DFT results

## SnHgAg<sub>2</sub>TeS<sub>3</sub> [Cm, #8]
HSE06 with spin-orbit coupling where it matters, at 300 K results
density-of-states mass of the holes in HSE06: 1.60 mₑ

## Pt<sub>4</sub>KSi<sub>4</sub> [I422, #97]
r2SCAN results
shear modulus: 59 GPa
Young's modulus: 156 GPa

## hexagonal Li<sub>2</sub>O<sub>2</sub>
HSE06 results
calculated band gap: 4.4 eV
experiment: optical gap 3.0 eV (powder, 295 K, UV/Vis diffuse reflectance)

## c-Si, Ir<sub>Si</sub> center
r2SCAN, against HSE06's band edges results
defect's donor level, below the conduction-band bottom: 0.60 eV
defect's acceptor level, above the valence-band top: 0.95 eV
defect's deepest level, from the nearer band edge: 0.54 eV

## BiInS2 [R-3m], (10-14) surface
r2SCAN+rVV10 results
remark: perhaps lowered by a distortion
surface energy: 0.3 J/m²

## SnMg<sub>3</sub>Cs<sub>2</sub>P<sub>4</sub> [Cm, #8]
HSE06 results
calculated least direct gap: 0.78 eV

## Bi12SnO20 [I23], In on Sn's site
r2SCAN, against HSE06's band edges results
defect's acceptor level, above the valence-band top: 0.47 eV
defect's deepest level, from the nearer band edge: 0.47 eV
peak of the defect's emission: 2.26 eV
defect's classical barrier to capture: 1.62 eV

## IrTi<sub>15</sub>S<sub>32</sub> [R3m, #160]
r2SCAN results
shear modulus: 30 GPa
Young's modulus: 76 GPa

## YZr3N [Pm-3m], (111) surface
r2SCAN results
surface energy: 1.3 J/m²

## M-TaYO<sub>4</sub> [C2/c, #15], Cu<sub>i</sub> center
r2SCAN, against HSE06's band edges results
defect's donor level, below the conduction-band bottom: 0.85 eV
defect's acceptor level, above the valence-band top: 4.87 eV
defect's deepest level, from the nearer band edge: 2.43 eV

## Al<sub>3</sub>La<sub>2</sub>Si [Pmm2, #25], (111) slab
r2SCAN results
surface energy: 1.1 J/m²

## TiPbO<sub>3</sub> [Amm2, #38], (102) slab
r2SCAN+rVV10 results
surface energy: 1.2 J/m²

## GaSb<sub>24</sub>As<sub>7</sub>S<sub>48</sub> [Cm, #8]
r2SCAN+D4 results
volume: 25 Å³ per atom

## Mo<sub>16</sub>NiMg<sub>7</sub>O<sub>32</sub> [C2, #5]
r2SCAN+U results
largest atomic moment: 1.75 μB
lead of parallel spins over the best other order: -212 meV per magnetic atom

## CaBi2Ta2O9 [Cmc21], (100) surface
r2SCAN results
surface energy: 0.9 J/m²

## W5Si3 [I4/mcm], (111) surface
r2SCAN results
surface energy: 2.1 J/m²

## In<sub>5</sub>As<sub>3</sub>S<sub>3</sub> [Cm, #8], neutral V<sub>S</sub> center
r2SCAN results
change of the net moment by a vacancy: 0.00 μB

## malayaite (SnCaSiO<sub>5</sub>)
HSE06 results
calculated least direct gap: 5.46 eV
density: 4.51 g/cm³
energy above competing phases: 3 meV/atom
experiment: density 4.3 g/cm³ (malayaite)

## Na2CdSnSe4 [I-42m], (001) surface
r2SCAN+rVV10 results
surface energy: 0.4 J/m²

## Ge<sub>3</sub>Si<sub>13</sub> [P1, #1], Br<sub>i</sub> center
r2SCAN results
remark: may include the filling of a band, with the framework broken
binding energy of one added Br atom: -3.29 eV

## monoclinic As<sub>2</sub>Se<sub>3</sub>
the study of doping limits (r2SCAN+rVV10, against HSE06's band edges) results
n-type doping limit below the conduction-band bottom: 0.227 eV
p-type doping limit above the valence-band top: -0.08 eV

## CoHf<sub>3</sub>Ge<sub>3</sub> [C2/m, #12], (10-1) slab, NSP calculation
r2SCAN results
work function: 3.8 eV

## Pd<sub>2</sub>Zr<sub>4</sub>N [Fd-3m, #227]
r2SCAN results
net moment: 0.0 μB per atom

## Ru<sub>7</sub>Ta [P-6m2, #187]
r2SCAN results
energy of formation: -0.1 eV per atom

## AgV2O6 [P-1], (11-1) surface
r2SCAN results
work function: 7.1 eV

## NiCd4In7Sn4As16 [I-4]
r2SCAN+rVV10 results
largest atomic moment: 1.06 μB
magnetisation: 0.00 T
size of the spin polarisation at Fermi level: 0.00 %
lead of parallel spins over the best other order: -73 meV per magnetic atom

## CuCoMnGe<sub>2</sub> [Pmma, #51]
r2SCAN results
volume: 14 Å³ per atom

## MnCa<sub>4</sub>O<sub>5</sub> [I4/m, #87]
r2SCAN+U results
largest atomic moment: 4.33 μB
magnetisation: 0.00 T
lead of parallel spins over the best other order: -10 meV per magnetic atom

## In<sub>7</sub>Zn<sub>8</sub>PdP<sub>8</sub>S<sub>8</sub> [R3m, #160]
B3LYP results
calculated band gap: 0.0 eV

## Hg<sub>3</sub>SeS<sub>2</sub> [C2, #5]
derived from HSE06, and from the study of doping limits (r2SCAN+rVV10, against HSE06's band edges) results
span between the two doping limits: 1.80 eV

## URb<sub>2</sub>S<sub>4</sub> [I4/mmm, #139]
HSE06 results
calculated least direct gap: 1.38 eV

## PtOsNb<sub>6</sub> [Pm-3, #200]
r2SCAN results
mean energy of a set of vacancies: 3.41 eV